Calculated properties

Within r²SCAN+U+rVV10, Al2TeO6 (P42/mnm) is found to have a formation energy from the elements of -2.49 eV per atom. Ba5Cr5O14 (P-3m1) was studied in HSE, where its formation energy from the elements equals -2.52 eV per atom. Nb2Au3 (I4/mmm) was studied in r²SCAN, where its K_0 equals 179 GPa. Within r²SCAN, a (1-10)-oriented surface of Nd8YCr7O24 (P-1) is found to have a specific surface energy of 1.55 J m-2. Within r²SCAN, a (01-11)-oriented surface of Fe5Si (P-3m1) is found to have a work function φ of 4.00 eV. Within r²SCAN, a (100)-oriented surface of CaSiP2 (P4_12_12) is found to have a specific surface energy of 0.88 J m-2. Ti4NiC2 (I4/mmm) was studied in r²SCAN, where its ρ_calc equals 5.24 g/cm³, its E_compound − E_competing phases equals 67 meV atom⁻¹, its atomization energy per atom equals 6.21 eV per atom and its DOS at the Fermi level equals 0.38 per eV per atom. CaNbO3 (Pnma) was studied in r²SCAN+rVV10, where its K_0 equals 183 GPa. A (201)-oriented surface of Hf3Ge2 (P4/mbm) was studied in GGA-PBEsol, where its work function φ equals 4.30 eV. Within RPBE, the (101) surface of ScRhGe (Pnma) is found to have an E_ads(H) from RPBE of -0.58 eV, an adsorption energy of CO calculated with the RPBE functional of -1.766 eV and a difference in adsorption energy (H minus CO) calculated with the RPBE functional of 1.18 eV. An interstitial potassium atom in wurtzite InAs (P6_3mc) was studied in a hydrogen-like model (on r²SCAN+rVV10's band mass) (remark: a hydrogen-like estimate), where its donor level below the CBM equals 0.00 eV and its deepest defect level measured from the nearest band edge equals 0.00 eV. Experimentally, LiAl5O8 (P4332) has a density of 3.61 g/cm³ (zeta alumina, cubic). LiAl5O8 (P4332) was studied in HSE, where its computed smallest direct band-gap energy E_g,dir equals 7.49 eV, its ρ_calc equals 3.64 g/cm³ and its E_compound − E_competing phases equals -22 meV atom⁻¹. Within r²SCAN+rVV10, TlBiF4 (P21/m) is found to have a mean atomic volume of 15.9 A^3/atom. The (100) surface of Ti8ON7 (Fm-3m) was studied in r²SCAN, where its DFT-r2SCAN CO adsorption energy equals -1.027 eV. Within r²SCAN+rVV10, Cs2BiSb2 (Fmmm) is found to have a rigidity modulus of 3 GPa and a Young's modulus of 9 GPa. Within r²SCAN, RbCu2TaSe4 (Ama2) is found to have a high-frequency dielectric constant ε_∞ (r2SCAN) of 5.20. Within r²SCAN, an interstitial fluorine atom in ordered Mg0.5Cd0.5O (R-3m) is found to have a lattice volume expansion due to a single fluorine interstitial of 16.9 Å3 and a ΔM_tot of the cell on adding one F atom of 1 Bohr magnetons. Within r²SCAN, Cd32O30(O2)F (R-3m) (no spin) is found to have a ρ_calc of 8.03 g/cm³, an atomization energy per atom of 3.17 eV per atom and a DOS at the Fermi level of 0.023 per eV per atom. In the lab, MgSiO3 (Pbca) shows a volume of 10.42 Å³/atom (diffraction). Within r²SCAN, MgSiO3 (C2/c) is found to have a mean atomic volume of 11.5 A^3/atom. Mg2P2Se6 (R-3) was studied in vdW-DF-cx, where its ρ_calc equals 4.12 g/cm³ and its E_compound − E_competing phases equals -67 meV atom⁻¹. Within r²SCAN, a (101)-oriented surface of Pd5InAs (P4/mmm) is found to have a work function φ of 4.45 eV. Within r²SCAN, for its lowest face, V4SiC2 (Cmcm) is found to have an E_surf of 2.00 J m-2 and a workfunction ϕ of 4.47 eV. Co16Ru47Zn (Cm) was studied in r²SCAN, where its computed band-gap energy equals 0.00 eV. Cu2ZnGeSe4 (I-4) (no spin) was studied in r²SCANh, where its formation energy from the elements equals -0.49 eV per atom.